[r2SCAN+D3(BJ)-ATM] ordered MgGe0.5Si0.5N2 (I-4, tetragonal): ΔHf = -1.1 eV atom⁻¹
[MACE-MPA-0 (machine-learned potential)] BeZn4SeTe4 (Imm2) (remark: without LO-TO splitting): top zone-centre optical mode = 455 cm⁻¹
[r²SCAN] Cs2TeI4Cl2 (I4/mmm, tetragonal): ΔHf = -1.2 eV atom⁻¹
[r²SCAN] HfTa2Nb2 (C2/m, monoclinic): atomic volume = 19 Å^3/atom
[DD-r2SCANH] RbNa2NbO4 (I-42m): computed minimum vertical band gap = 7.905 eV
[GGA-PBEsol] Lu3CuAg2O6 (C2/m): bulk elastic modulus = 126 GPa
[AM05] AlAgZn (P-6m2, hexagonal): computed band gap = 0.0 eV
[r²SCAN] ZrAl2 (P6/mmm, hexagonal), under uniaxial strain of -1.5% in the [1-100] direction: frequency of the lowest Γ-point optical mode (negative values denote imaginary frequencies) = 152.2 cm⁻¹
[mBEEF] RuPt2CuAl2 (P-4m2): mean density of states in a window of roughly ±0.2 eV centred on EF = 0.659 states/eV per atom
[HSE] AcTlSe2 (R-3m, rhombohedral): computed band gap = 2.5 eV
[GGA-PBEsol] In2Ga3N3As2 (R3m, rhombohedral): bulk elastic modulus = 96 GPa
[r2SCAN-L] KGeP (P3m1, trigonal): hole effective mass (harmonic mean over directions) = 0.410 m_0
[r²SCAN] CoMnCr4Se8 (F-43m) (remark: not the ground state): magnetization M = 1.4 μB per atom
[r²SCAN] MoRu2Si (P4/mmm, tetragonal): ΔHf = -0.4 eV atom⁻¹
[GGA-PBEsol] HfIrCoAl (F-43m): atomic volume = 15 Å^3/atom
[AM05] LuScTi2O7 (C2): ΔHf = -3.4 eV atom⁻¹
[evGW0@r2SCAN] ordered Hg0.5Mg0.5S0.75Se0.25 (Pmm2, orthorhombic): computed band gap = 2.0 eV
[vdW-DF-cx] LaGeAl (P63/mmc): atomic volume = 23 Å^3/atom [expt.: LaGeAl (I41md): volume = 23.23 Å³/atom (diffraction)]
[vdW-DF2] Hf3Te2 (I4/mmm): ΔHf = -0.5 eV atom⁻¹
[MACE-MPA-0 (machine-learned potential)] pyrochlore Lu2Ti2O7 (Fd-3m, cubic), external pressure of 1.5 GPa: atomic volume = 11 Å^3/atom
[HSE] RuNi (P3m1): computed band gap = 0.0 eV
[TPSS] BaCaBiBr (R-3m, rhombohedral): electron band mass = 0.65 m_0
[PBEsol+SOC] In2Al3As3Bi2 (Imm2, orthorhombic) (remark: doubtful: it includes the strain energy of another functional's geometry): ΔHf = -0.1 eV atom⁻¹
[optB88-vdW] WC-type NbN, sheared by +1.2% between the [11-20] and [0001] axes: computed band gap = 0.0 eV [expt.: unstrained NbN (δ, cubic, Fm-3m): band gap = 0 eV (a metal, no gap)]